DFT results

HSE06+D3 predicts that NaSn<sub>2</sub>I<sub>5</sub> [Pbam] has a formation enthalpy of -0.7 eV/atom. r2SCAN meta-GGA gives ErPt [Pnma] a formation enthalpy of -1.4 eV/atom. Experiment gives it a formation enthalpy of -237 kJ/mol (powder, direct synthesis calorimetry). r²SCAN+rVV10 gives AgCuGaBS<sub>4</sub> [I-4] a formation enthalpy of -0.5 eV/atom. r2SCAN meta-GGA predicts that Mn<sub>2</sub>Co<sub>2</sub>NiGeSb [Pmn2<sub>1</sub>] has a formation enthalpy of -0.3 eV/atom. r2SCAN meta-GGA predicts that BiCuCl<sub>4</sub> [P2<sub>1</sub>/c] has a formation enthalpy of -0.9 eV/atom. r2SCAN meta-GGA gives Ra<sub>3</sub>(AsO<sub>4</sub>)<sub>2</sub> [R-3m] a formation enthalpy of -2.5 eV/atom. r2SCAN meta-GGA gives pyrochlore calcium pyrotantalate a formation enthalpy of -3.3 eV/atom. DFT (PBEsol) predicts that Co2Ni3Pt6 [I4/mmm] has a formation enthalpy of -0.1 eV/atom. r2SCAN meta-GGA predicts that Ti<sub>4</sub>Sb<sub>3</sub>Te [P6<sub>3</sub>/mmc] has a formation enthalpy of -0.6 eV/atom. r2SCAN meta-GGA predicts that Ba4Zn2O [P4/nmm] has a formation enthalpy of -0.9 eV/atom. r2SCAN meta-GGA predicts that MoAs<sub>2</sub>S [P-1] has a formation enthalpy of -0.4 eV/atom. r2SCAN meta-GGA gives Ca<sub>2</sub>CdO<sub>3</sub> [Cmcm] a formation enthalpy of -2.5 eV/atom. r2SCAN meta-GGA predicts that Ta3Ni7Te2 [P-4m2] has a formation enthalpy of -0.3 eV/atom. r2SCAN meta-GGA predicts that Ba2BiV2O7(PO4) [P21/c] has a formation enthalpy of -2.7 eV/atom. r2SCAN meta-GGA gives ScW<sub>2</sub>Mo [P4/nmm] a formation enthalpy of 0.1 eV/atom. r²SCAN+rVV10 predicts that Ra(NO<sub>3</sub>)<sub>2</sub> (radium nitrate) [P2<sub>1</sub>/m] (without spin polarization) has a formation enthalpy of -1.2 eV/atom. r²SCAN+rVV10 predicts that Cs2ZnSnS4 [C2] has a formation enthalpy of -1.1 eV/atom. r2SCAN meta-GGA predicts that ScFe4P2 [P42/mnm] has a formation enthalpy of -0.6 eV/atom. r2SCAN meta-GGA gives Rb<sub>6</sub>Ta<sub>5</sub>V<sub>5</sub>O<sub>28</sub> [Cm] a formation enthalpy of -2.7 eV/atom. r2SCAN meta-GGA gives SrThO<sub>3</sub> (strontium thorate) [R3c] a formation enthalpy of -3.6 eV/atom. r2SCAN meta-GGA gives ErZnAl [P63mc] a formation enthalpy of -0.5 eV/atom. r2SCAN meta-GGA gives Ca<sub>8</sub>In<sub>2</sub>O<sub>11</sub> [P-1] a formation enthalpy of -2.9 eV/atom. r2SCAN meta-GGA predicts that Hf<sub>2</sub>TaC<sub>2</sub>Sb [P6<sub>3</sub>/mmc] has a formation enthalpy of -0.8 eV/atom. r²SCAN+D4 predicts that TiMoTe<sub>4</sub> [C2/m] has a formation enthalpy of -0.5 eV/atom. r2SCAN meta-GGA gives LaDyAl<sub>2</sub>O<sub>6</sub> [Pmn2<sub>1</sub>] a formation enthalpy of -3.6 eV/atom. r²SCAN+U+rVV10 predicts that andradite garnet Ca<sub>3</sub>Fe<sub>2</sub>Si<sub>3</sub>O<sub>12</sub> has a formation enthalpy of -3.0 eV/atom. Measurements on it find a formation enthalpy of -5775 kJ/mol (andradite, 298 K). r²SCAN+rVV10 gives BaLu<sub>2</sub>S<sub>4</sub> [Pnma] a formation enthalpy of -2.5 eV/atom. rev-vdW-DF2 gives Ga4O5F2 [C2/m] a formation enthalpy of -2.1 eV/atom. r2SCAN meta-GGA predicts that Ta8N13 [Pmm2] (no spin) has a formation enthalpy of -1.2 eV/atom. r²SCAN+rVV10 gives Cs<sub>3</sub>C<sub>14</sub> [P-3m1] a formation enthalpy of -0.1 eV/atom. r²SCAN+rVV10 predicts that Ca2YAgAsBr5 [R-3m] has a formation enthalpy of -1.9 eV/atom. r2SCAN meta-GGA gives Tc<sub>33</sub>Ni<sub>9</sub>Pd<sub>22</sub> [P-6m2] a formation enthalpy of -0.1 eV/atom.